DFT results

- CoAl [Pm-3m], on the lattice of IrAl: MACE-MPA-0 (machine-learned potential) bulk elastic modulus 71 GPa; vs experiment: unstrained CoAl (CsCl type, Pm-3m): bulk modulus = 162 GPa
- KScAu2Al2 [Cm]: PET-OMat-S (machine-learned potential) bulk elastic modulus 45 GPa
- orthorhombic Ta<sub>3</sub>NbC<sub>4</sub> [Pmmm]: PET-OMAD-S (machine-learned potential) bulk elastic modulus 299 GPa
- zinc-blende GaAs [F-43m]: MACE-MPA-0+D3(BJ) (machine-learned potential) bulk elastic modulus 74 GPa; vs experiment: bulk modulus = 75.5 GPa (zincblende, 300 K)
- wurtzite ZnS [P6<sub>3</sub>mc]: PBEsol bulk elastic modulus 79 GPa; vs experiment: bulk modulus = 76.4 GPa (single crystal)
- Al4Ga3As7 [R3m]: MACE-MPA-0 (machine-learned potential) bulk elastic modulus 76 GPa
- rhombohedral SnSiC<sub>2</sub> [R3m]: SevenNet-l3i5 (machine-learned potential) bulk elastic modulus 158 GPa
- zinc-blende GaP [F-43m]: r2SCAN bulk elastic modulus 88 GPa; vs experiment: bulk modulus = 88.7 GPa (zincblende)
- MoWN2 [P3m1]: SevenNet-l3i5 (machine-learned potential) bulk elastic modulus 350 GPa
- rhombohedral GeSe: LDA bulk elastic modulus 55 GPa; vs experiment: GeSe (Pnma): bulk modulus = 37.9 GPa
- orthorhombic Ti<sub>2</sub>N<sub>2</sub>O [Cmc2<sub>1</sub>]: r2SCAN bulk elastic modulus 96 GPa
- monoclinic CrMnB<sub>8</sub> [P2/m]: PET-OMat-S (machine-learned potential) bulk elastic modulus 261 GPa
- CuInSe2 [P63/mmc]: PBE bulk elastic modulus 45 GPa; vs experiment: CuInSe2 (chalcopyrite, I-42d): bulk modulus = 53.6 GPa
- In4P3Sb [P3m1]: PET-OMat-S (machine-learned potential) bulk elastic modulus 49 GPa
- rhombohedral In<sub>2</sub>GaAlO<sub>6</sub> [R3]: MACE-MPA-0 (machine-learned potential) bulk elastic modulus 180 GPa
- trigonal Al<sub>2</sub>NP [P3m1]: PET-OMAD-S (machine-learned potential) bulk elastic modulus 109 GPa
- IrPdSi2 [Pmn21]: MACE-MPA-0 (machine-learned potential) bulk elastic modulus 177 GPa
- rhombohedral InAl<sub>3</sub>O<sub>6</sub> [R-3], using the GaAl<sub>3</sub>O<sub>6</sub> cell parameters: SevenNet-l3i5 (machine-learned potential) bulk elastic modulus 233 GPa
- monoclinic MnFeCo<sub>2</sub> [P2/m]: MEAM (force field) bulk elastic modulus 192 GPa
- tetragonal TaW<sub>6</sub> [I4/mmm]: EAM (force field) bulk elastic modulus 289 GPa
- orthorhombic Nb<sub>3</sub>Al<sub>5</sub> [Pmmm]: PBEsol bulk elastic modulus 141 GPa
- monoclinic PdPt<sub>3</sub>Se<sub>3</sub>Te [Pm]: MACE-MPA-0 (machine-learned potential) bulk elastic modulus 86 GPa
- tetragonal CeRhHg<sub>2</sub>In<sub>3</sub> [P-4m2]: MACE-MPA-0 (machine-learned potential) bulk elastic modulus 59 GPa
- chalcopyrite CdSnP2 [I-42d]: LDA bulk elastic modulus 68 GPa
- cubic K3Bi [Fm-3m]: PBEsol bulk elastic modulus 13 GPa
- hexagonal ScIn<sub>2</sub>AlO<sub>6</sub> [P-6m2]: PBE bulk elastic modulus 164 GPa
- tetragonal Ti<sub>2</sub>Sn<sub>3</sub>O<sub>10</sub> [P4<sub>2</sub>/mnm]: MACE-MPA-0 (machine-learned potential) bulk elastic modulus 177 GPa
- C15 HfNi<sub>2</sub> [Fd-3m]: r2SCAN bulk elastic modulus 194 GPa
- cubic Fe<sub>6</sub>AlBiN<sub>2</sub> [Fm-3m]: PET-OMat-S (machine-learned potential) bulk elastic modulus 89 GPa
- rhombohedral SiGe [R-3m]: LAK bulk elastic modulus 81 GPa
- YCd4PO4 [P4/mmm]: PET-OMat-S (machine-learned potential) bulk elastic modulus 86 GPa
- L12 NbZn3 [Pm-3m]: PBE bulk elastic modulus 123 GPa